First-principles data

* Nb8Mo(110) (No. 139), 13.8 Å film: BEEF-vdW vacuum work function 4.68 eV
* Pt7Cu4 (P-1), neutral Cu vacancy (site 1 of 2), 33-atom cell, Cu-rich: hybrid DFT (HSE06) (remark: doubtful: it includes the strain energy of another functional's geometry) defect formation energy 1.44 eV
* ScInS3, neutral sulfur vacancy (V_S) (next to 2 In and 1 Sc) in a sheet, 20-atom cell: HSE12 calculated maximum bandgap in the neighbourhood of the Fermi energy 2.332 eV, calculated HOMO-LUMO gap 2.332 eV
* Zn4Hg4SeSTe6 (No. 8): DFT (r2SCAN) V/N 30.1 Å³/atom
* In2Al3P5 (R3m), (11-20) surface, 6.0 Å film: HSEsol calculated energy gap 1.25 eV
* Fe2CoPt2Ni(110) (No. 99), 3.7 Å film: DFT (r2SCAN) average nearest-neighbour interatomic distance 2.482 Å, slab thickness d between the centres of the outermost atoms 2.071 Å, shortest nearest-neighbor distance 2.365 Å
* Sc2S2Se(100) (No. 71), 3.7 Å film: HSE12s ionization potential 6.24 eV
* chalcopyrite silver aluminum diselenide, sulfur substituting for selenium (S_Se), 1 in 16: hybrid DFT (HSE06) calculated maximum bandgap in the neighbourhood of the Fermi energy 2.345 eV, calculated HOMO-LUMO gap 2.345 eV [expt.: undoped AgAlSe2 (I-42d): band gap = 2.55 eV]